rhombohedral Sb$_2$Te$_3$ (space group R$\bar{3}$m, No. 166); HSE06+D3; computed band gap 0.4 eV; vs measured: band gap 0.26 eV (rhombohedral tetradymite-type, 4.2 K, tunnelling spectroscopy)
Ag2CuPS4 (space group Ama2); HSE; energy of formation -0.3 eV/atom
Kr (space group P6$_3$/mmc, No. 194), at a pressure of 1 GPa; HSE06+D3; lattice constant a 3.921 Å; lattice constant c 6.402 Å; density 3.266 g/cm³; mean distance to the nearest neighbour 3.921 Å; shortest distance from Kr to its first shell of neighbours 3.921 Å; longest distance from Kr to its first shell of neighbours 3.921 Å; vs measured: Kr (P63/mmc): a = 4 Å (film, 26 K); Kr (fcc, Fm-3m) at ambient pressure: density 2.826 g/cm³ (solid)
Fe$_2$Zr$_2$Ta$_3$ (space group C2/m, No. 12), biaxial ε$_∥$ = +1.2%, (001) plane; r²SCAN; longest distance from Zr to its first shell of neighbours 2.668 Å; strain normal to the (001) plane -1.622 %
SbPSe4 (space group P-1); HSE06+D3; computed smallest direct gap 1.750 eV; hole mass (harmonic mean over directions) 1.003 m_e
PoSe$_3$ (space group Im$\bar{3}$m, No. 229), biaxial ε$_∥$ = +0.75%, (001) plane; MS0; volume 26 Å³/atom
AlB$_3$NP$_3$ (space group Pm, No. 6); HSE (remark: doubtful: it includes the strain energy of another functional's geometry); energy of formation -0.2 eV/atom
H$_6$NiO$_3$F$_3$ (space group R3m, No. 160); GGA-PBEsol; reflectance at 589 nm 10.68 %; refractive index at 589 nm 1.931; extinction coefficient at 589 nm 0.238; refractive index at 193 nm 1.286; extinction coefficient at 193 nm 0.114
ordered Hf$_{0.5}$Zr$_{0.5}$CuGa (space group P$\bar{6}$m2, No. 187), P$\bar{6}$m2 ordering, 25% unlike pairs; r²SCAN+rVV10; energy of formation -0.5 eV/atom
CO$_2$ (space group P4$_2$/mnm, No. 136), initial symmetry P42/mnm; RPA@r²SCAN; energy relative to the Pbcn structure -12.43 meV/atom
Y6WS12 (space group R-3), -2.4% biaxial strain in the (0001) plane, other dimensions held; r²SCAN; hole mass (harmonic mean over directions) 0.670 m_e; energy relative to the unstrained cell 15.65 meV/atom; mean in-plane stress, positive in tension -4.635 GPa
InAl4As4Sb (space group R3m), +1% biaxial strain in the (0001) plane, other dimensions held; GGA-PBEsol; mean electron mass 0.07 m_e
Mg$_3$BeS$_4$ (space group P$\bar{4}$3m, No. 215); HSE; computed band gap 4.7 eV
Bi$_5$SiS$_5$ (space group C2/m, No. 12); GGA-PBEsol; energy of formation -0.2 eV/atom
Ba3CaGe2O8 (space group P-3m1); HLE17; mean electron mass 0.49 m_e
CoFeTi$_{10}$ (space group I4/mmm, No. 139); r²SCAN; density of states within about 0.4 eV of the Fermi level 1.210 states/eV per atom
GdSH (space group P-6m2); GGA-PBEsol; mean electron mass 0.66 m_e
Mg5Hg2Se3Te4 (space group R3m); HSE; volume 31 Å³/atom
Sr3Ag2Zn2P4 (space group P-3m1), -2.4% biaxial strain in the (10-10) plane; PET-OMat-S (machine-learned potential); energy relative to the unstrained cell 9.482 meV/atom; mean in-plane stress, positive in tension -2.877 GPa
C$_{34}$H$_{20}$F$_4$O$_2$ (space group P$\bar{1}$, No. 2); rVV10 (remark: without LO-TO splitting); top optical phonon 3147 cm-1
MnFe2Al (space group P4/mmm); GGA-PBEsol; elastic constant C33 209.6 GPa; elastic constant C44 140.0 GPa; largest spin moment on one atom 2.143 μB; magnetocrystalline anisotropy (positive for an easy axis) -0.016 meV/atom; magnetocrystalline anisotropy per volume (positive for an easy axis) -0.222 MJ/m³; orbital moment of the most magnetic element 0.013 μB
B$_4$N$_3$As (space group Amm2, No. 38); DFT-LDA; computed band gap 0.0 eV
RhCoAs$_2$ (space group Pmn2$_1$, No. 31); r²SCAN; transverse speed of sound in a polycrystal 2.828 km/s; elastic Debye temperature 386.5 K
Al$_5$Ru$_6$P (space group Immm, No. 71); GGA-PBEsol; computed band gap 0.0 eV
WB4 (space group Immm); DFT-LDA; density of states within about 0.2 eV of the Fermi level 0.084 states/eV per atom
Cu$_2$BaO$_2$ (space group I4$_1$/amd, No. 141), biaxial ε$_∥$ = -1.5%, (110) plane; PET-OMAD-S (machine-learned potential); energy relative to the unstrained cell 2.600 meV/atom; mean in-plane stress, positive in tension -1.725 GPa
NiTi$_7$ (space group Im$\bar{3}$m, No. 229); GGA-PBEsol; lowest optical phonon at the zone centre (negative if imaginary) -166.7 cm⁻¹
AgCd2GaSe4 (space group Pm); LAK; volume 29 Å³/atom
Lu$_4$AsTe$_3$ (space group Cmmm, No. 65); GGA-PBEsol; volume 26 Å³/atom
Al$_2$NiSc (space group Cmcm, No. 63); r²SCAN; lattice constant a 3.986 Å; lattice constant b 9.515 Å; lattice constant c 6.653 Å; density 4.149 g/cm³; mean distance to the nearest neighbour 2.467 Å; shortest distance from Ni to its first shell of neighbours 2.413 Å
Mn2Co3Pt4Ni3 (space group P2/m), +3% biaxial strain in the (001) plane; r²SCAN; computed band gap 0.0 eV
Zn$_2$LuYP$_2$O$_2$ (space group P2/m, No. 10); r²SCAN; onset of strong absorption (10 per μm) 3.046 eV; reflectance at 589 nm 27.10 %; refractive index at 589 nm 3.172; extinction coefficient at 589 nm 0.023; refractive index at 193 nm 1.594; extinction coefficient at 193 nm 2.250